First-principles data

1. Ga5PAs4 in I-4m2, No. 119, +1.6% biaxial strain in the (001) plane: PET-MAD-S 1.6 (machine-learned potential) cell volume per atom 22.7 Å³ per atom
2. CoB in P6_3/mmc, No. 194, on the lattice of PtB: r2SCAN (remark: doubtful) frequency of the lowest Γ-point optical mode (negative values denote imaginary frequencies) -708.9 cm⁻¹
3. NiAg2 in I4/mmm, No. 139: PBEsol (remark: doubtful: the average over energy may be far from the value at the Fermi level itself, and can even change the other way) density of states N(E) averaged over approximately E_F ± 0.2 eV 0.734 states/eV per atom, Fermi-surface average of v_F 4.167 10⁵ m/s
4. Al5As4Sb in I-4m2, No. 119: HSEsol calculated energy band gap 1.68 eV
5. MgTe in P4_2/mnm, No. 136, at 2 GPa: PET-OMat-S (machine-learned potential) (remark: without LO-TO splitting) highest Γ-point phonon frequency 284 cm⁻¹
6. Sb4Te4SeS3 in P1, No. 1: PET-OMAD-S+D3(BJ) (machine-learned potential) cell volume per atom 25.6 Å³ per atom
7. CaPdAg4 in F-43m, No. 216, +0.5% biaxial strain in the (111) plane: SCAN+rVV10 cell volume per atom 18.8 Å³ per atom
8. chalcopyrite CdGeAs2 in I-42d, No. 122: GAM cell volume per atom 27.6 Å³ per atom
9. GaAl2P2Sb in Imm2: LDA frequency of the lowest Γ-point optical mode (negative values denote imaginary frequencies) 69.38 cm⁻¹
10. Mg2SSe in P3m1, No. 156: RPA@r2SCAN heat of formation -1.65 eV/atom
11. tetragonal SiS2 in I-42d, +1.6% biaxial strain in the (001) plane, other dimensions held: r2SCAN (remark: without LO-TO splitting) highest Γ-point phonon frequency 539 cm⁻¹; vs lab value: unstrained SiS2 (bulk chain structure of edge-sharing tetrahedra, Ibam): highest zone-centre phonon 630 cm⁻¹ (Raman)
12. YNb2Ge2 in I4/mmm, No. 139: LDA calculated energy band gap 0.00 eV
13. InB3N2As2 in P3m1, No. 156: r2SCAN calculated energy band gap 0.00 eV
14. Pt2CoAl3 in P4/mmm, No. 123: PBEsol elastic modulus C33 242.6 GPa, elastic modulus C44 91.03 GPa, Poisson's ratio (Voigt–Reuss–Hill average) 0.348, polycrystalline longitudinal sound velocity 5.139 km s⁻¹, transverse acoustic velocity v_T in polycrystalline form 2.484 km s⁻¹, θ_D^el 351.1 K
15. Li2CdTiO4 in I-4: PBEsol harmonic mean of the directional hole effective masses 2.577 m0, Hill-averaged shear modulus G_H 29.17 GPa, E_VRH 77.44 GPa, elastic modulus C11 92.19 GPa, elastic modulus C12 61.16 GPa, elastic modulus C13 64.88 GPa
16. half-Heusler MgPtSn: r2SCAN+SOC heat of formation -0.71 eV/atom
17. Cs3Bi3Se5S in Cm, No. 8: PBEsol calculated energy band gap 0.99 eV
18. MgCd2SeSTe in Cm, No. 8: PBE0 calculated energy band gap 2.66 eV
19. MoSi2-type Au2Al, +0.5% biaxial strain in the (001) plane: SOGGA calculated energy band gap 0.00 eV; vs lab value: unstrained Au2Al (phase not stated): band gap 0 eV (metallic, no gap)
20. Cu2SnSiS4 in I-42m, No. 121: PBEsol harmonic mean of the directional hole effective masses 0.477 m0
21. CsRbBr2F2 in I4mm, No. 107, at 4 GPa: PET-MAD-S 1.6 (machine-learned potential) cell volume per atom 25.3 Å³ per atom
22. Ba2AgO4 in I4/mmm: r2SCAN density of states N(E) averaged over approximately E_F ± 0.2 eV 0.104 states/eV per atom
23. Na2CdGeSe3S in Cm: r2SCAN mean electronic dielectric constant ε_∞ 5.596, long-wavelength index of refraction (isotropic average) 2.366
24. Pb2BO3Br in P321, No. 150: PBEsol elastic modulus C33 37.22 GPa, elastic modulus C44 13.21 GPa, Poisson's ratio (Voigt–Reuss–Hill average) 0.300, polycrystalline longitudinal sound velocity 2.865 km s⁻¹, transverse acoustic velocity v_T in polycrystalline form 1.532 km s⁻¹, θ_D^el 186.8 K
25. Sr2Ru4Ge2AsP in Amm2, No. 38, +2% biaxial strain in the (100) plane: r2SCAN calculated energy band gap 0.00 eV
26. Sr2SCl2 in R-3m, No. 166: PET-OMat-S+D3(BJ) (machine-learned potential) heat of formation -2.56 eV/atom
27. TiNiGe in Pnma, No. 62, +2% uniaxial strain along [010]: PBEsol calculated energy band gap 0.00 eV
28. ReFeB2 in Amm2, No. 38: HSEsol (remark: doubtful) cell volume per atom 9.1 Å³ per atom
29. HgSb2Se2Cl2 in C2/m, +1.6% biaxial strain in the (001) plane: r2SCAN lattice parameter along the a axis 15.08 Å, length of lattice vector b 4.033 Å, c lattice constant 7.216 Å, crystal density 5.324 g cm⁻³, average nearest-neighbor distance 2.796 Å, distance from selenium to the closest atom in its first coordination shell 2.639 Å
30. pyrite-type SiN2, +1% uniaxial strain along [111]: r2SCAN frequency of the lowest Γ-point optical mode (negative values denote imaginary frequencies) 415.8 cm⁻¹, mean electronic dielectric constant ε_∞ 5.229, long-wavelength index of refraction (isotropic average) 2.287, double refraction (n_e − n_o) 0.014
31. zinc-blende AlAs in F-43m, at 1.5 GPa: PBEsol Poisson's ratio (Voigt–Reuss–Hill average) 0.285, polycrystalline longitudinal sound velocity 5.904 km s⁻¹, transverse acoustic velocity v_T in polycrystalline form 3.237 km s⁻¹, θ_D^el 380.8 K; vs lab value: AlAs (F-43m) at ambient pressure: longitudinal speed of sound 5.7 km/s (approximate, derived from GaAs/AlAs superlattice line frequencies with elastic model, along growth axis, Raman folded acoustic phonons); AlAs (sphalerite, F-43m) at ambient pressure: Debye temperature 417 K; AlAs (zincblende, F-43m) at ambient pressure: Poisson's ratio 0.26
32. MoAlB4 in P6/mmm, No. 191: rSCAN heat of formation -0.20 eV/atom